DFT results

We ran WC on NbLaO₄ (P4̄m2, No. 115) and found that its volume is 12.4 Å³/atom. Experimentally, NbLaO4 (C2/c) has a volume of 13.95 Å³/atom (diffraction). When AlTa₃C₂ (P6₃/mmc, No. 194) (+1.2% biaxial strain in the (0001) plane) is calculated with PBEsol, the volume is 13.2 Å³/atom. As measured, unstrained AlTa3C2 (P63/mmc) has a volume of 13.32 Å³/atom (293 K, diffraction). When VMoS₂Te₂ (P3m1, No. 156) (-0.75% uniaxial strain along [1-100]) is calculated with PBE+D3(BJ), the volume is 20.3 Å³/atom. We ran PET-OMat-S (machine-learned potential) on CuAgCo₆Ta₄ (Cm, No. 8) and found that its volume is 13.5 Å³/atom. When cubic GaN (+2% biaxial strain in the (110) plane) is calculated with LDA, the volume is 11.8 Å³/atom. Measurements on unstrained GaN (P63mc) find a volume of 11.52 Å³/atom (diffraction). When anatase TiO2 (I41/amd) is calculated with PBE, the volume is 11.7 Å³/atom. As measured, TiO2 (I41/amd) has a volume of 11.37 Å³/atom (298 K, diffraction). We ran GFN1-xTB (tight binding) on ordered Si₀.₅Ge₀.₂₅Sn₀.₂₅ (R3m, No. 160) (+1% uniaxial strain along [0001]) and found that its volume is 24.7 Å³/atom. We ran SCAN on VCr₃TaN₅ (Cm, No. 8) (+3.6% uniaxial strain along [010]) and found that its volume is 8.9 Å³/atom.